First-principles data

[GGA-PBEsol] vacancy-ordered double perovskite Rb2PdI6, +3% [111] uniaxial strain: length of lattice vector a = 11.11 Å, density = 5.043 g/cc, mean nearest-neighbour (NN) spacing = 2.948 Å, minimum first-shell distance around Rb = 3.880 Å, longest Rb–X distance (X = first-shell neighbor) = 3.987 Å, mean lateral strain ε_lat = -0.678 % [experiment: unstrained Rb2PdI6 (Fm-3m): a = 11.185 Å (diffraction)]
[GGA-PBE] ZnAl2CGe (P3m1), at 8 GPa (remark: doubtful): length of lattice vector a = 3.320 Å, length of lattice vector c = 7.830 Å, mean nearest-neighbour (NN) spacing = 2.214 Å, longest Ge–X distance (X = first-shell neighbor) = 2.629 Å, ΔV/V_0 = -13.34 %
[r²SCAN] monoclinic PbSi7 (Pm, No. 6): length of lattice vector a = 6.544 Å, cell parameter along the b axis = 3.937 Å, length of lattice vector c = 6.866 Å, density = 3.790 g/cc, mean nearest-neighbour (NN) spacing = 2.385 Å, angle between the a and c axes of the conventional cell = 90.05 deg
[GGA-PBEsol] B1 LaN: length of lattice vector a = 5.249 Å, density = 7.021 g/cc, mean nearest-neighbour (NN) spacing = 2.625 Å [experiment: a = 5.295 Å (NaCl type), density 6.73 g/cm³]
[r²SCAN] tetragonal Ta5NbSb2 (P-4m2, No. 115), -2% (001) biaxial strain: length of lattice vector a = 5.175 Å, length of lattice vector c = 5.331 Å, density = 14.44 g/cc, mean nearest-neighbour (NN) spacing = 2.679 Å, minimum first-shell distance around Sb = 2.895 Å, longest Sb–X distance (X = first-shell neighbor) = 2.962 Å
[GGA-PBEsol] tetragonal NaLaHf2O6 (I-42m, No. 121), +2% [001] uniaxial strain: length of lattice vector a = 5.603 Å, length of lattice vector c = 8.401 Å, density = 7.743 g/cc, mean nearest-neighbour (NN) spacing = 2.164 Å, minimum first-shell distance around O = 2.055 Å, longest O–X distance (X = first-shell neighbor) = 2.100 Å
[rev-vdW-DF2] FeNbSe4 (P2/m), at 2 GPa: length of lattice vector a = 5.680 Å, cell parameter along the b axis = 3.410 Å, length of lattice vector c = 6.007 Å, density = 6.632 g/cc, mean nearest-neighbour (NN) spacing = 2.449 Å, minimum first-shell distance around Fe = 2.415 Å
[GGA-PBEsol] Hf3SiO8 (Immm), +0.8% uniaxial strain along [010]: length of lattice vector a = 6.157 Å, cell parameter along the b axis = 6.604 Å, length of lattice vector c = 6.617 Å, density = 8.537 g/cc, mean nearest-neighbour (NN) spacing = 1.909 Å, minimum first-shell distance around Si = 1.811 Å
[GGA-PBE] CsTlBrF2 (Imm2): length of lattice vector a = 7.944 Å, cell parameter along the b axis = 9.753 Å, length of lattice vector c = 7.595 Å, density = 5.138 g/cc, mean nearest-neighbour (NN) spacing = 2.560 Å, minimum first-shell distance around F = 2.221 Å
[PBE+U] monoclinic VGaO2F2 (C2/c, No. 15): length of lattice vector a = 10.61 Å, cell parameter along the b axis = 5.091 Å, length of lattice vector c = 5.646 Å, angle between the a and c axes of the conventional cell = 94.50 deg
[rev-vdW-DF2] orthorhombic HgAsNI2 (Amm2, No. 38): length of lattice vector a = 4.026 Å, length of lattice vector c = 7.268 Å, density = 5.565 g/cc, mean nearest-neighbour (NN) spacing = 2.307 Å, minimum first-shell distance around Hg = 2.163 Å, longest Hg–X distance (X = first-shell neighbor) = 2.163 Å
[GGA-PBE] rhombohedral LaGaO3 (R-3c), started as R-3c: length of lattice vector a = 5.591 Å, length of lattice vector c = 13.45 Å, density = 7.024 g/cc, mean nearest-neighbour (NN) spacing = 2.084 Å, closest interatomic contact involving gallium = 2.002 Å [experiment: a = 5.543, c = 13.437 Å (trigonal); LaGaO3 (perovskite, Pnma): density 7.208 g/cm³ (from unit-cell volume)]